Within r²SCAN, La6Ru2IrAu [R3] is found to have an Ir 5d electron count per atom (filled states) of 8.0, an occupied Ir 5d band center relative to the Fermi level of -2.79 eV, an Au 5d electron count per atom (filled states) of 9.5 and an occupied Au 5d band center relative to the Fermi level of -5.24 eV. Within HSE, MgMn3Br8 [R-3m] is found to have a calculated lowest direct bandgap of 4.29 eV. Within r²SCAN, CrNi9In2 [P4/mmm] is found to have a reflectivity at 450 nm of 60 %, a reflectivity at 550 nm of 67 %, a reflectivity at 633 nm of 71 % and a reflectivity at 650 nm of 71 %. Within r2SCAN+rVV10 shifted to the HSE06 gap, Bi6MnSe10 [R-3m] is found to have a static index of refraction (electronic only) of 3.94, an electronic part of the relative permittivity (εel) of 15.6, a 589 nm refractive index of 5.38, a double refraction at long wavelengths of 0.142, a birefringence at a wavelength of 589 nm of 0.754 and a photon energy at which the direct absorption coefficient reaches 1 μm⁻¹ of 1.36 eV. CaZrIr4Si4 [P4/mmm] was studied in r²SCAN, where its Ca-site Vzz equals -1.97 ×10²¹ V/m², its EFG asymmetry parameter η at the Ca site equals 0.00, its Ca quadrupolar coupling magnitude equals 1.95 MHz, its Ca NQR frequency ν_NQR (highest line) equals 0.417 MHz, its Zr-site Vzz equals -2.45 ×10²¹ V/m² and its EFG asymmetry parameter η at the Zr site equals 0.00. Within r²SCAN, La2FeCoSi2 [P-4m2] is found to have a magnetic transition temperature (MFA) of 634 K, a Curie–Weiss temperature of -1030 K and a width of the magnon spectrum of 605 meV. TlBiCuCl6 [C2] was studied in r2SCAN+rVV10, where its distance to the convex hull equals 54 meV per atom, its crystal binding energy relative to isolated atoms equals 2.93 eV atom⁻¹, its density equals 4.35 g/cm3 and its ΔEf with SOC equals -0.986 eV atom⁻¹. Tl2MgFeF6 [Immm] was studied in HSE, where its calculated lowest direct bandgap equals 3.44 eV and its calculated band gap in the presence of spin-orbit coupling equals 3.25 eV. Within r²SCAN, SrMg2Rh2B [P4/mmm] is found to have an ε1 at 633 nm of -0.47 and an optical dielectric constant (imaginary part, 633 nm) of 11. Within r2SCAN+rVV10 shifted to the HSE06 gap, KCrGeSe3 [P21/m] is found to have a calculated offset of the absorption onset above the band gap of 0.30 eV, a photon energy at which the direct absorption coefficient reaches 10 μm⁻¹ of 1.88 eV, an α_direct at λ = 589 nm of 9.0 per μm and an ideal solar conversion efficiency of a 0.5 micron thick PV cell without phonon-assisted absorption of 23.9 %. Within r²SCAN, Ag3Ga [P-6m2] is found to have an abs. cross section per particle volume (small sphere in water, 400–700 nm) of 16 μm²/μm³ and an abs. cross section per particle volume (small sphere in water, 700–1350 nm) of 1.4 μm²/μm³. Within r²SCAN, RuPd4Zn5 [Pmmm] is found to have a slope of ln(magnetic moment) vs. ln(volume) of 1.90 and a bulk modulus of elasticity of 166 GPa. Within GW (G₀W₀@r2SCAN), Mg2NiO3 [Immm] is found to have a calculated lowest direct bandgap of 5.23 eV, a calculated band gap in the presence of spin-orbit coupling of 5.12 eV, a spectral weight of the quasiparticle peak at the VBM of 0.68 and a renormalisation factor Z at the conduction-band minimum of 0.68. Within r²SCAN, CsPt4O8 [R-3m] is found to have a Pt-projected spin moment magnitude from a calculation with spin-orbit coupling of 0.13 μ_B and a total spin magnetic moment with spin-orbit coupling of 0.98 μB per formula unit. Ba2ZnGa2 [Immm] was studied in r²SCAN, where its C11 equals 97.1 GPa, its C12 equals 14.4 GPa, its C13 equals 3.9 GPa, its C22 equals 56.9 GPa, its C23 equals 15.9 GPa and its C33 equals 67.9 GPa. Within HSE, ZnInF5 [C2/c] is found to have a calculated lowest direct bandgap of 5.72 eV and a calculated band gap in the presence of spin-orbit coupling of 5.55 eV. MnI2·2H2O [C2/m] was studied in r2SCAN+U+rVV10, where its I-site Vzz equals -11.9 ×10²¹ V/m², its EFG asymmetry parameter η at the I site equals 0.91, its I quadrupolar coupling magnitude equals 198 MHz and its I NQR frequency ν_NQR (highest line) equals 53.1 MHz. Zr2Ti3S2 [C2/m] was studied in r²SCAN, where its density of states at the Fermi level equals 0.55 per eV per atom. Within r²SCAN, Cs2KCuF6 double perovskite is found to have a calculated lowest direct bandgap of 2.31 eV. Within r²SCAN, VCrB3 [Cmcm] is found to have a closest B–B contact distance of 1.71 Å, a Cr–B nearest-neighbor distance of 2.14 Å and a V–B nearest-neighbor distance of 2.27 Å. Ca2PdGa6 [C2/m] was studied in r²SCAN, where its Pd–Ga nearest-neighbor distance equals 2.56 Å, its closest Ga–Ga contact distance equals 2.62 Å and its Ca–Ga nearest-neighbor distance equals 3.05 Å. ZrNiSiP [P4/nmm] was studied in r²SCAN, where its Im ε_inter at ħω = 0.5 eV equals 46, its Im ε_inter at ħω = 0.75 eV equals 41, its Im ε_inter at ħω = 1 eV equals 33, its Im ε_inter at ħω = 1.25 eV equals 29, its Im ε_inter at ħω = 1.5 eV equals 26 and its Im ε_inter at ħω = 2 eV equals 18. Within r2SCAN+U, Sr2HfMoO6 [P21/c] is found to have a total magnetic moment per atom of 0.00 μB/atom. In experiments on ZrSeS (alloy, P-3m1), the band gap is 1.32 eV (optical absorption). ZrSeS [Pmn21] was studied in r2SCAN + SOC, where its electronic band gap at the r2SCAN+SOC level equals 0.91 eV. Within r²SCAN, La4Pt3Au [Pmm2] is found to have a bare intraband plasma frequency ħω_p of 4.70 eV, a minimum principal-axis bare plasma energy ħω_p,min of 3.76 eV, a lowest volume plasmon energy Ep of 11.76 eV, a localized surface plasmon resonance quality factor −ε1/ε2 at 633 nm of 0.03, a solar absorptivity of the opaque material of 45 % and a visible light transmission (VLT) through a 10 nm film of 40 %. C13H8ClF2NO [P-1] was studied in HSE, where its calculated band-gap energy equals 3.80 eV. Within r2SCAN+rVV10, KBCl4 [P21/m] is found to have a B–Cl nearest-neighbor distance of 1.86 Å and a K–Cl nearest-neighbor distance of 3.14 Å. Within r2SCAN+rVV10, Y8SnAs3Te4 [R-3m] is found to have a bare intraband plasma frequency ħω_p of 3.71 eV, a minimum principal-axis bare plasma energy ħω_p,min of 3.18 eV, a lowest volume plasmon energy Ep of 1.17 eV, a width of the transparent region above the plasmon frequency of 0.00 eV, a solar absorptivity of the opaque material of 63 % and a visible light transmission (VLT) through a 10 nm film of 53 %. LaCo6As4 [P-6m2] was studied in r²SCAN, where its La-site Vzz equals -6.69 ×10²¹ V/m², its EFG asymmetry parameter η at the La site equals 0.02, its La quadrupolar coupling magnitude equals 33.3 MHz and its La NQR frequency ν_NQR (highest line) equals 7.14 MHz. Sr2Ni2AsP [P-6m2] was studied in r²SCAN, where its Sr-4d N(EF) per eV per Sr atom equals 0.25, its Ni-3d N(EF) per eV per Ni atom equals 1.17, its As-4s N(EF) per eV per As atom equals 0.018, its As-4p N(EF) per eV per As atom equals 0.59 and its P-3p N(EF) per eV per P atom equals 0.52. La2Pd3AuGe4 [P-4m2] was studied in r²SCAN, where its bulk modulus equals 114 GPa. Within r²SCAN, YNi4Au8 [I4/mmm] is found to have a bulk modulus of 142 GPa.